[optPBE-vdW] GeBi2Te4 (R-3m), -1.5% uniaxial strain along [0001]: strain energy per atom = 0.682 meV/atom, longitudinal stress in uniaxial tension (+) or compression (−) = -0.388 GPa
[HSE06] HfTi2ZrN4 (P3m1), on the lattice of HfTi2MoN4: calculated VBM–CBM gap = 0.00 eV
[PBEsol] K2Ca2AsP (P-4m2) (remark: doubtful): harmonic mean of the directional hole effective masses = 1.268 m0
[HISS] Hf2Ta2Al3 (P6/mmm): V/N = 17.6 Å^3/atom
[Hartree-Fock] Cu2B2STe2Se (C2): calculated VBM–CBM gap = 7.51 eV
[r2SCAN+SOC] BaCu2Ga (C2/m) (remark: doubtful): density of states within about 0.4 eV of the Fermi energy = 0.571 states/eV per atom
[MACE-MPA-0 (machine-learned potential)] Rh3Pd2PtO6 (C2/m): speed of sound (shear waves, polycrystal) = 2.060 km s⁻¹, Debye temperature derived from elastic moduli = 297.4 K
[HSE06] BaLu2O4 (Cmcm): softest optical mode frequency at q = 0 (negative if unstable) = 45.81 1/cm
[PBEsol] CuSn2Sb (R3m): softest optical mode frequency at q = 0 (negative if unstable) = 81.03 1/cm
[LAK] L10 CoPt (P4/mmm), -1.2% uniaxial strain along [110]: V/N = 14.1 Å^3/atom; vs experimental value: unstrained CoPt (P4/mmm): volume = 13.34 Å³/atom (diffraction)
[AM05] LaZrZn2Sb2 (P-3m1) (remark: doubtful: it relaxed to a cell whose proportions differ from the given one's by over 8%): formation energy per atom = -0.44 eV atom⁻¹
[r2SCAN] IrAl4 (R-3m): softest optical mode frequency at q = 0 (negative if unstable) = 92.01 1/cm
[r2SCAN] LaSO (Cmce): V/N = 19.6 Å^3/atom; vs experimental value: volume = 19.43 Å³/atom (diffraction)
[optB88-vdW] Ga3AlAs4 (P-4m2): V/N = 23.6 Å^3/atom
[HSE06] La3Rh2In3 (P-62m): density of states within about 0.2 eV of the Fermi energy = 0.577 states/eV per atom
[LDA] Ta4Rh4Ga2BiSb (I-4): calculated smallest direct gap = 0.689 eV
[HSE06] InBiO4 (Cmmm): calculated VBM–CBM gap = 0.92 eV
[r2SCAN] InGa2Al3Sb6 (P3m1), -1% biaxial strain in the (11-20) plane (remark: without LO-TO splitting): highest-frequency Γ mode without LO–TO splitting = 334 1/cm
[LDA] Hf2TiSe4Te2 (P3m1), +4.5% shear strain between [11-20] and [0001]: density of states within about 0.2 eV of the Fermi energy = 0.270 states/eV per atom
[PBEsol] ZnSiN2 (R-3m) (remark: without LO-TO splitting): highest-frequency Γ mode without LO–TO splitting = 725 1/cm
[EV93] B2AsSb (P-4m2), -2.25% uniaxial strain along [001]: calculated VBM–CBM gap = 0.80 eV
[r2SCAN] TaC (P-62m), on the lattice of TaN: density of states within about 0.2 eV of the Fermi energy = 0.593 states/eV per atom
[r2SCAN] MgPb4Se5 (C2/m): calculated smallest direct gap = 1.179 eV
[HSE06] LuTaO4 (P2/c), +1.6% uniaxial strain along [010]: calculated smallest direct gap = 6.184 eV, strain energy per atom = 0.827 meV/atom, longitudinal stress in uniaxial tension (+) or compression (−) = 1.516 GPa